Simulation summary

Mo (Im-3m), +1.5% shear strain between [110] and [001] by PBEsol → resistivity at 300 K 5.3 μΩ cm [measured: unstrained Mo (Im-3m): resistivity 5.17 μΩ cm (273 K)]
TiVB₂ (P4/mmm), at the lattice parameters of TiVC₂ by PBEsol → resistivity at 300 K 5.0 μΩ cm
PtAl (R3̄m) by PBEsol → resistivity at 300 K 5.1 μΩ cm [measured: PtAl (cubic chiral B20 (FeSi type), P213): resistivity 51 μΩ cm (single crystal, 300 K, electrical transport)]
AlB2-type MgB₂ (P6/mmm), ε_[112̄0] = -1.5%, uniaxial by r2SCAN → resistivity at 300 K 6.3 μΩ cm [measured: unstrained MgB2 (P6/mmm): resistivity 16 μΩ cm (single crystal, 270 K, approximate)]
VNbC₂ (P6̄m2) by r2SCAN → resistivity at 300 K 25.9 μΩ cm
rock salt TiC, +0.8% equibiaxial strain in (001) by PBEsol → resistivity at 300 K 13.2 μΩ cm [measured: unstrained TiC (Fm-3m): resistivity 50 μΩ cm (293 K)]
CsCl-type ZnY by r2SCAN → resistivity at 300 K 41.3 μΩ cm [measured: resistivity 30 μΩ cm (β' (ordered beta-brass type), single crystal, 298 K, approximate value)]
ordered Ti₀.₅Hf₀.₅C (I4₁/amd), at the lattice parameters of TiTaC₂ by PBEsol → resistivity at 300 K 12.7 μΩ cm
ZrVN (P4/nmm), at the lattice parameters of TaVN by PBEsol → resistivity at 300 K 14.7 μΩ cm
RuNi (P4/mmm) by r2SCAN → resistivity at 300 K 10.7 μΩ cm
HfZrTi₂N₂ (Amm2) by PBEsol → resistivity at 300 K 30.3 μΩ cm
ZrOs (Pm3̄m) by r2SCAN → resistivity at 300 K 4.2 μΩ cm
TaMo (P4/nmm), 4/4 superlattice by PBEsol → resistivity at 300 K 8.8 μΩ cm
AlCu (R3̄m), at the lattice parameters of PtCu by PBEsol → resistivity at 300 K 6.1 μΩ cm [measured: unstrained AlCu (body-centered orthorhombic): resistivity 11.4 μΩ cm]
CuAl3 (Cmmm) by PBEsol → resistivity at 300 K 4.8 μΩ cm
body-centered cubic Li, -1.5% equibiaxial strain in (111) by r2SCAN → resistivity at 300 K 10.1 μΩ cm [measured: unstrained Li (Im-3m): resistivity 9.35 μΩ cm (298 K)]
Ni₃CuIn₂ (P6̄m2) by PBEsol → resistivity at 300 K 11.9 μΩ cm
fcc Hf by r2SCAN → resistivity at 300 K 30.2 μΩ cm [measured: Hf (P63/mmc): resistivity 30.6 μΩ cm (bulk)]
LaB₆ (Pm3̄m), -2.4% equibiaxial strain in (001) by PBEsol → resistivity at 300 K 5.6 μΩ cm [measured: unstrained LaB6 (Pm-3m): resistivity 15 μΩ cm (300 K)]
fluorite-type AuGa₂, pressurized to 5 GPa by PBEsol → resistivity at 300 K 8.5 μΩ cm [measured: AuGa2 (Fm-3m) at ambient pressure: resistivity 13 μΩ cm (295 K, quoted from Jan et al.)]
rock salt HfC (Fm3̄m), +1% equibiaxial strain in (110) by PBEsol → resistivity at 300 K 14.1 μΩ cm [measured: unstrained HfC (rock salt, Fm-3m): resistivity 45 μΩ cm]
Ag by r2SCAN → resistivity at 300 K 1.8 μΩ cm [measured: resistivity 1.6 μΩ cm (bulk)]
Ga-I, ε_[100] = +1%, uniaxial by PBEsol (remark: doubtful: the k-mesh, or the interpolation on it, may be too coarse) → resistivity at 300 K 13.4 μΩ cm [measured: unstrained Ga (orthorhombic, Cmce): resistivity 13.6 μΩ cm]
bcc Rb, +1.6% equibiaxial strain in (111) by r2SCAN → resistivity at 300 K 5.8 μΩ cm [measured: unstrained Rb (Im-3m): resistivity 11.29 μΩ cm (273 K)]
SrSi2 (R-3m) by PBEsol → resistivity at 300 K 33.4 μΩ cm
rock salt ScS (Fm3̄m), +2% equibiaxial strain in (111) by PBEsol (remark: doubtful) → resistivity at 300 K 32.9 μΩ cm [measured: unstrained ScS (Fm-3m): resistivity 20 μΩ cm (300 K)]
alpha-Ca, +2% biaxial strain parallel to (111), zero out-of-plane strain by PBEsol → resistivity at 300 K 8.5 μΩ cm [measured: unstrained Ca (Fm-3m): resistivity 3.6 μΩ cm (298 K, conductivity)]
Zr₂TiC₃ (P3̄m1) by PBEsol → resistivity at 300 K 16.7 μΩ cm
TiAg (P4/nmm) by r2SCAN → resistivity at 300 K 17.6 μΩ cm
B2 CoAl (Pm-3m), +2% uniaxial strain along [001], other dimensions held by PBEsol → resistivity at 300 K 4.4 μΩ cm [measured: unstrained CoAl (Pm-3m): resistivity 14 μΩ cm (295 K)]
RuB2-type OsB₂ by PBEsol → resistivity at 300 K 25.2 μΩ cm [measured: resistivity 36 μΩ cm (orthorhombic, ceramic, 300 K, four-probe ac resistivity)]
PtCu3 (Pm-3m), -0.75% biaxial strain in the (111) plane by PBEsol (remark: doubtful) → resistivity at 300 K 3.3 μΩ cm [measured: unstrained PtCu3 (Pm-3m): resistivity 2.7 μΩ cm (298 K, ordered, phonon part only)]